First-principles data

MS2 predicts that B1 P2 Sb1 (space group P3m1) has a DOS near EF (about ±0.2 eV) of 0.240 states/eV per atom and a Fermi-surface average of vF of 12.31 10⁵ m/s.

LDA gives C2 Pd1 Rb2 (space group P-3m1) (with the lattice vectors of K2PdC2) a me* of 0.43 m₀.

PBEsol predicts that Al1 P3 Sb2 (space group Cm) has a formation energy per atom of -0.03 eV atom⁻¹.

PBE predicts that aluminium tantalate (space group Cmc21) (+3% axial strain in the [001] direction) has a strain energy per atom of 3.261 meV/atom and a uniaxial stress (tension positive) of 2.772 GPa.

PBE predicts that breathing pyrochlore CuGaCr4S8 has a formation energy per atom of -0.71 eV atom⁻¹.

LAK predicts that Re1 W1 (space group Pm-3m) (at p = 16 GPa) has an atomic volume of 15.1 Å3/atom.

PBE predicts that chalcopyrite silver aluminum diselenide (space group I-42d) ((100)-plane biaxial strain: -1.5%) has an atomic volume of 25.0 Å3/atom. Experiment gives unstrained AgAlSe2 (I-42d) a volume of 23.83 Å³/atom (diffraction).

PBE+U gives Dy1 Eu2 In3 Pb2 (space group Cmcm) a formation energy per atom of -0.44 eV atom⁻¹.

PET-MAD-S 1.6 (machine-learned potential) gives Hf1 N3 Nb1 Ti1 (space group P3m1) ((0001)-plane biaxial strain: -1.6%) an atomic volume of 10.5 Å3/atom.

PBE+D3(BJ) predicts that 1T-platinum ditelluride (remark: without LO-TO splitting) has a highest optical phonon frequency at Γ of 170 1/cm.

PBE predicts that B1 Ga1 P2 (space group P3m1) has a compression modulus of 103 GPa.

PBE gives TaC (space group P63mc) an atomic volume of 14.1 Å3/atom. Measurements on TaC (Fm-3m) find a volume of 11.04 Å³/atom (diffraction).